DFT results

(110)-oriented Y4Ag3Zn surface (P4/mmm, No. 123), film 10.1 angstroms in thickness by DFT-r2SCAN → density of states N(E) averaged over approximately EF ± 0.2 eV 0.867 states/eV per atom
(110)-oriented Ca4In2O surface (I41/amd, No. 141), film 8.6 angstroms in thickness by DFT-PBEsol → work function Φ 2.9 eV
(010)-oriented arsenopyrite-type FeAsSe surface, film 8.7 angstroms in thickness by SevenNet-l3i5 (machine-learned potential) → surface energy σ 0.9 J/m²
TaCo4Ga3 (I4/mmm, No. 139) by PBEsol+DMFT → largest lasting magnetic moment of any d shell in the paramagnetic regime 0.376 μ_B, highest instantaneous on-site magnetic moment of the d electrons 1.421 μ_B, mass enhancement factor 1.686
Ga2Se3S2 (Cm) by DFT-PBEsol (remark: doubtful: the cell and its end members may not have kept one structure) → E_mix (ref. Ga2Se5 and Ga2S5, both I4/m) -26.40 meV per atom
Mg2Zn2S3Se (R3m), Cd substituting for Zn (next to 4 S), 1 in 8 by DFT (LDA) (remark: doubtful: it includes the strain energy of another functional's geometry) → substitution energy 0.5 eV
tetragonal PdS, N dopant on a S site (N_S), on 1 of 16 sublattice sites by DFT-PBEsol → substitution energy 3.2 eV
VMn2Al5 (I4/mmm, No. 139), Fe dopant on a Mn site (Fe_Mn), on 1 of 8 sublattice sites by DFT-r2SCAN (remark: doubtful) → density of states N(E) averaged over approximately EF ± 0.4 eV 0.421 states/eV per atom, spin polarisation of the electronic states near the Fermi level -25.35 %, total spin magnetic moment of the cell 18.21 μ_B, maximum local spin moment 2.928 μ_B
Ta8Ni (I4/mmm, No. 139) by EAM (force field) → volume per atom 17 Å3/atom
PbSn3Te4 (Cmmm), Cu substituting for Sn (site 1 of 2), 1 in 12 by DFT-r2SCAN → unit-cell edge length a 8.976 Å, b-axis length 12.91 Å, unit-cell parameter c 4.536 Å, mean dopant-site bond length (CN = 6) 3.073 Å, per-atom volume change ΔV/V0 -0.377 %
In3Se4 (R-3m, No. 166), Ti dopant on an In site (Ti_In) (3-fold site), on 1 of 12 sublattice sites by DFT-r2SCAN (remark: doubtful: it includes the strain energy of another functional's geometry) → substitution energy -1.1 eV
(100)-oriented Ba3Sn2 surface (P43212, No. 96), film 13.1 angstroms in thickness by vdW-DF3-opt1 → work function Φ 2.8 eV
Hf5TiN6 (P-6m2), neutral Ti vacancy, 48-atom cell by mBEEF → density of states N(E) averaged over approximately EF ± 0.4 eV 0.253 states/eV per atom
HfZr2Rh3 (Immm, No. 71) by DFT-HSE06 → calculated bandgap energy 0.0 eV
VCrPd14 (P4/mmm, No. 123), neutral Pd vacancy defect (Va_Pd) (site 4 of 5), 32-site supercell by DFT-PBEsol → density of states N(E) averaged over approximately EF ± 0.4 eV 1.189 states/eV per atom, spin polarisation of the electronic states near the Fermi level 10.24 %, maximum local spin moment 2.591 μ_B
(010)-oriented ordered Mg0.5Zn0.5Se0.75Te0.25 surface (Cm, No. 8), film 4.2 angstroms in thickness by HISS → valence band maximum below the vacuum level 6.9 eV
CaTlTeI (R3m, No. 160), nanosheet, 2 layers thick by DFT (LDA) → cleavage energy 0.4 J/m²
Rh4CuNiAl6 (C2/m, No. 12) by DFT-r2SCAN → volume per atom 13 Å3/atom
CuPS3 (P42/mnm, No. 136) by HSE03 → calculated widest gap in the density of states around EF 2.126 eV, calculated HOMO-LUMO gap 2.126 eV; vs measured: band gap = 2.2 eV (298 K, UV-vis diffuse reflectance)
Rh6Al2B (Fm-3m, No. 225) by MACE-MPA-0 (machine-learned potential) → frequency of the lowest Γ-point optical mode (negative values denote imaginary frequencies) 23.05 cm-1
BaCo2N2 (I4/mcm, No. 140), C dopant on a N site (C_N), on 1 of 12 sublattice sites by WC → density of states N(E) averaged over approximately EF ± 0.4 eV 0.337 states/eV per atom
Ni3Au5 (Cmmm, No. 65), Ag dopant on an Au site (Ag_Au) (site 1 of 3), on 1 of 20 sublattice sites by DFT-PBEsol → density of states N(E) averaged over approximately EF ± 0.4 eV 1.391 states/eV per atom, spin polarisation of the electronic states near the Fermi level -11.46 %, total spin magnetic moment of the cell 1.281 μ_B, maximum local spin moment 0.128 μ_B
(010)-oriented Y2BiSbO8 surface (Cmmm, No. 65), film 10.8 angstroms in thickness by DFT (LDA) (remark: doubtful: the gap is so narrow that the bands may be crossed or inverted) → calculated direct band gap 0.125 eV
(110)-oriented ScPdNiGa surface (F-43m, No. 216), film 8.7 angstroms in thickness by DFT-PBEsol → surface energy σ 1.4 J/m²